{"formula": "rhombohedral Cd2Mg3S3Se2", "sg": "R3m, No. 160", "xc": "DFT-PBEsol", "formation energy [eV/atom]": -1.03}
{"formula": "HfO2", "sg": "Pca21", "xc": "DFT-r2SCAN", "energy relative to the fluorite structure [meV/atom]": -61.36}
{"formula": "monoclinic indium gallium oxide (InGa3O6)", "sg": "Cm, No. 8", "case": "-1% equibiaxial strain in (010)", "xc": "DFT (LDA)", "remark": "doubtful", "hole mass (harmonic mean over directions) [m_e]": 1.476}
{"formula": "Sb4Se3S3", "sg": "Pmn21", "case": "-1.6% biaxial strain in the (010) plane", "xc": "PBE+D3(BJ)", "remark": "doubtful: the k-points may have missed a band edge, or a crossing of bands", "theoretical band gap [eV]": 0.89, "experiment": "Sb4Se3S3 (alloy, Pnma): band gap 1.33 eV (nanostructure, optical absorption)"}
{"formula": "hexagonal Cu-Ni compound CuNi", "sg": "P-6m2, No. 187", "case": "at p = 2.5 GPa", "xc": "DFT-PBE", "change in volume [%]": -1.419}
{"formula": "In2PAs", "sg": "Ama2", "xc": "GFN1-xTB (tight binding)", "bulk modulus [GPa]": 60}
{"formula": "orthorhombic W-Mo compound W2Mo3", "sg": "Fmmm, No. 69", "xc": "PET-OMAD-S (machine-learned potential)", "volume [Å³/atom]": 15.5}
{"formula": "MoSn3S7Te", "sg": "R3m", "xc": "SevenNet-0 (machine-learned potential)", "elastic constant C44 [GPa]": 13.61, "Poisson's ratio (Hill average)": 0.302, "longitudinal speed of sound in a polycrystal [km/s]": 3.256, "transverse speed of sound in a polycrystal [km/s]": 1.734, "elastic Debye temperature [K]": 197.6}
{"formula": "Al4GaN5", "sg": "R3m", "xc": "PET-MAD-S 1.6+D3(BJ) (machine-learned potential)", "remark": "without LO-TO splitting", "highest zone-center phonon frequency [cm-1]": 857}
{"formula": "rhombohedral lanthanum lead tin oxide (La2PbSnO6)", "sg": "R-3, No. 148", "case": "under uniaxial strain of +2.4% in the [11-20] direction, other dimensions fixed", "xc": "MACE-MPA-0 (machine-learned potential)", "energy relative to the unstrained cell [meV/atom]": 5.133, "uniaxial stress, positive in tension [GPa]": 4.033}
{"formula": "K2NiF4-type Ba2ZrO4", "case": "-1.5% axial strain in the [110] direction", "xc": "DFT-PBE", "theoretical smallest direct gap [eV]": 3.284}
{"formula": "LiZrNbAg", "sg": "Pmm2", "case": "+2% biaxial strain in the (100) plane", "xc": "DFT-PBE", "volume [Å³/atom]": 18.8}